First-principles data

formula	space group	system	expt.	method	remark	result
iridium palladium nickel germanide (IrPd$_{2}$NiGe$_{2}$)	#115	-	-	PET-MAD-S 1.6 (machine-learned potential)	-	mean atomic volume 14 Å3/atom
B$_{2}$Ga$_{3}$InP$_{6}$	#156	-	-	PBEsol	-	mean atomic volume 18 Å3/atom
SSeTi	-	two-dimensional (2D) nanosheet, under an in-plane biaxial strain of -2.4%	-	PBEsol	-	density of states within about 0.2 eV of the Fermi energy 0.296 states/eV per atom
YAlS3	Imma	-	-	PBEsol	-	crystallographic density D$_{x}$ 3.628 g/cc; mean nearest-neighbor separation 2.449 Å; length of lattice vector a 6.419 Å; b-axis lattice constant 9.361 Å; cell parameter along the c axis 6.463 Å; average nearest-neighbor distance at the 2-coordinate S site 2.394 Å
Nd$_{2}$S$_{2}$Te	#164	-	-	PBE	-	maximum spin magnetic moment on a single atom 2.902 μ_B
AsLiN$_{4}$NaP	#82	-	-	PBEsol	-	incompressibility 111 GPa
Ga3AlPBi3	Cm	on the lattice of Ga3AlPSb3	-	PBE	-	density of states within about 0.2 eV of the Fermi energy 0.074 states/eV per atom
tantalum niobium nitride (TaNbN$_{2}$)	#44	(001) biaxial strain, ε = +2.4%	-	PBE	-	mean atomic volume 11 Å3/atom
tungsten germanide (W$_{5}$Ge$_{3}$)	#193	(0001) in-plane biaxial strain of +2.25%, no out-of-plane cell relaxation	-	PBEsol	-	density of states within about 0.4 eV of the Fermi energy 0.738 states/eV per atom; E(ε) − E(0) 27.07 meV/atom; avg. in-plane stress (+ = tension) 11.75 GPa
Al2O3	R3m	+1.6% uniaxial strain along [0001]	-	PBE+D3	doubtful	E(ε) − E(0) 2.613 meV/atom; uniaxial stress (tension positive) 5.646 GPa
CSZr$_{2}$ MAX phase	-	-	-	r2SCAN	-	formation energy per atom -1.6 eV atom⁻¹
strontium copper nickel arsenide (SrCuNiAs$_{2}$)	#119	-1.5% [100] uniaxial strain	-	SevenNet-0 (machine-learned potential)	-	mean atomic volume 19 Å3/atom
L12 AgPt$_{3}$	#221	-	volume 14.83 Å³/atom (diffraction)	r2SCAN	-	mean atomic volume 16 Å3/atom
ZrTi2PtSi4	Pm	-	-	PET-OMat-S (machine-learned potential)	-	mean atomic volume 16 Å3/atom
yttrium lutetium oxide (YLuO$_{3}$)	#161	-	-	PBEsol	-	mean atomic volume 14 Å3/atom
CdPbSeTe	#25	-	-	r2SCAN	-	mean atomic volume 37 Å3/atom